{"compound": "CsLuScCAs", "space_group": "P4_2mc", "method": "LDA", "remark": "doubtful: it includes the strain energy of another functional's geometry", "relative energy vs. P4mm ordering [meV per atom]": -2.612}
{"compound": "K2HF", "space_group": "P4/mmm", "system": "biaxial ε_∥ = +2%, (110) plane", "method": "r2SCAN", "reciprocal of the direction-averaged inverse hole effective mass [mₑ]": 1.347, "strain energy [meV per atom]": 2.652, "average in-plane normal stress (+ tensile, − compressive) [GPa]": 1.000}
{"compound": "FeCoAgPb", "space_group": "F-43m", "system": "12 GPa", "method": "PBEsol", "remark": "doubtful", "near-Fermi-level density of states (DOS, window half-width ≈ 0.2 eV) [states/eV per atom]": 0.479, "near-E_F spin polarization [%]": -16.73}
{"compound": "wurtzite AlN", "space_group": "P63mc", "system": "+1% uniaxial strain along [0001]", "method": "mBJ", "electron effective mass m* [mₑ]": 0.33}
{"compound": "LaNiAl", "space_group": "P-62m", "method": "PBE", "V/N [Å³/atom]": 20.3}
{"compound": "WZ InP", "method": "PBE", "theoretical minimum vertical band gap [eV]": 0.526, "experiment": "InP (P63mc): band gap = 1.42 eV (nanostructure, 300 K, photoluminescence)"}
{"compound": "ZrTi2V2N5", "space_group": "Immm", "method": "GFN1-xTB (tight binding)", "V/N [Å³/atom]": 8.9}
{"compound": "CoNiZnSn", "space_group": "P4mm", "method": "LDA", "near-Fermi-level density of states (DOS, window half-width ≈ 0.2 eV) [states/eV per atom]": 0.667, "near-E_F spin polarization [%]": -0.42, "maximum spin magnetic moment on a single atom [μ_B]": 0.529}
{"compound": "Sr2ZrPbO6", "space_group": "P4/mmm", "method": "PBEsol", "remark": "doubtful: it includes the strain energy of another functional's geometry", "ΔH_f [eV per atom]": -2.54}
{"compound": "ordered HgSe0.5Te0.5", "space_group": "P3m1", "system": "lattice parameters set to Cd2SeTe values", "method": "PBE", "theoretical E_g [eV]": 0.00}
{"compound": "Co4Fe4CO", "space_group": "Pmmm", "method": "PBEsol", "near-Fermi-level density of states (DOS, window half-width ≈ 0.2 eV) [states/eV per atom]": 0.720, "near-E_F spin polarization [%]": -40.83, "maximum spin magnetic moment on a single atom [μ_B]": 2.998}
{"compound": "Ga4AsBi3", "space_group": "Amm2", "method": "SevenNet-l3i5 (machine-learned potential)", "V/N [Å³/atom]": 31.0}
{"compound": "W2MoCrN4", "space_group": "P-3m1", "system": "-3% uniaxial strain along [0001], other dimensions held", "method": "SevenNet-0 (machine-learned potential)", "strain energy [meV per atom]": 18.82, "tension-positive uniaxial stress [GPa]": -19.40}
{"compound": "ordered BaZr0.5Ti0.5O3", "space_group": "P4/mmm", "system": "+3% axial strain along [001] at fixed cross-section", "method": "r2SCAN", "remark": "doubtful", "electron effective mass m* [mₑ]": 0.75}
{"compound": "β-InSe", "space_group": "P63/mmc", "method": "LDA", "theoretical E_g [eV]": 0.21, "experiment": "band gap = 1.34 eV (as the energy of the lowest free exciton, at 17 K, by optical absorption, on a single crystal)"}
{"compound": "SiC", "space_group": "R3m", "system": "at 3 GPa", "method": "PET-MAD-S 1.6 (machine-learned potential)", "V/N [Å³/atom]": 10.4, "experiment": "SiC (P3m1) at ambient pressure: volume = 10.35 Å³/atom (diffraction)"}